aluminum nitride / DFT (LDA) (remark: without LO-TO splitting) / highest Γ-point phonon frequency: 732 cm^-1 [measured: AlN (F-43m): highest zone-centre phonon 646 cm⁻¹ (film, infrared spectroscopic ellipsometry)]
rhombohedral zirconium silicate [R3̄m, #166], under an applied pressure of 8 GPa / DFT-PBE / lattice parameter along the a axis: 5.354 angstrom / c: 30.74 angstrom / volumetric mass density: 2.393 g/cc / average nearest-neighbour interatomic distance: 1.722 angstrom / average nearest-neighbor distance at the 4-coordinate Zr site: 1.901 angstrom [measured: ZrSiO4 (zircon, I41/amd) at ambient pressure: density 4.6 g/cm³ (natural zircon sand grains)]
tetragonal Ba2 F3 N3 Zr2 [P4mm, #99], -1.5% biaxial strain parallel to (001) / DFT-PBE / average volume per atom: 17.3 Å3/atom
chalcopyrite CuInSe2 [I-42d], +1% biaxial strain in the (001) plane / DFT-PBE / strain perpendicular to the (001) plane: -1.272 %
orthorhombic chromium niobate [Cmmm, #65] / DFT-PBE / longest Nb bond length in the first coordination shell: 2.011 angstrom
trigonal ordered ZnS₀.₅Se₀.₅ [P3m1, #156], +0.5% axial strain in the [0001] direction / DFT-PBEsol / average electron effective mass: 0.13 m_0
rhombohedral As2 Ir1 Mg1 [R3m, #160] / rev-vdW-DF2 / average volume per atom: 23.6 Å3/atom
orthorhombic ordered Na₀.₂₅Li₀.₇₅H [Pmmm, #47] / DFT-PBE / average electron effective mass: 0.38 m_0
cubic C1 Ni1 Sn1 [F4̄3m, #216] / DFT-PBE / near-Fermi-level density of states (DOS, window half-width ≈ 0.2 eV): 0.458 states/eV per atom / Fermi-surface average of v_F: 5.140 10⁵ m/s
hexagonal As1 I1 V1 [P6̄m2, #187] / optB88-vdW / near-Fermi-level density of states (DOS, window half-width ≈ 0.2 eV): 0.601 states/eV per atom / spin polarization ratio near the Fermi energy: 97.20 % / maximum spin magnetic moment on a single atom: 2.955 Bohr magnetons
ScInAlN3 [I4mm], +1.5% biaxial strain in the (001) plane / DFT (LDA) / strain energy E_s: 5.139 meV/atom / avg. in-plane stress (+ = tension): 5.104 GPa
ScPb2TaO6 [Amm2], +0.5% uniaxial strain along [001] / MACE-MPA-0 (machine-learned potential) / average volume per atom: 14.3 Å3/atom
monoclinic Hf1 Pt1 Se4 [C2/m, #12], +2.4% biaxial strain parallel to (100) / PBE+D3(BJ) / longest Se bond length in the first coordination shell: 2.686 angstrom / strain perpendicular to the (100) plane: -2.440 %
tetragonal ordered ScAl₀.₅Ga₀.₅Sb₂ [P4/mmm, #123] / DFT-PBE / volumetric mass density: 5.491 g/cc / average nearest-neighbour interatomic distance: 2.905 angstrom / lattice parameter along the a axis: 4.106 angstrom / c: 12.09 angstrom / average nearest-neighbor distance at the 6-coordinate Sb site: 2.944 angstrom
Mo2CoNi [P2/m], on the lattice of Fe2CoNi / WC / theoretical bandgap: 0.00 eV
rhombohedral Ni1 Pt1 [R3̄m, #166] / DFT-PBE / total magnetic moment per atom: 0.49 μB/atom [measured: Ni1 Pt1 (disordered, Fm-3m): saturation moment per atom 0.25 μB (disordered, vibrating sample magnetometer)]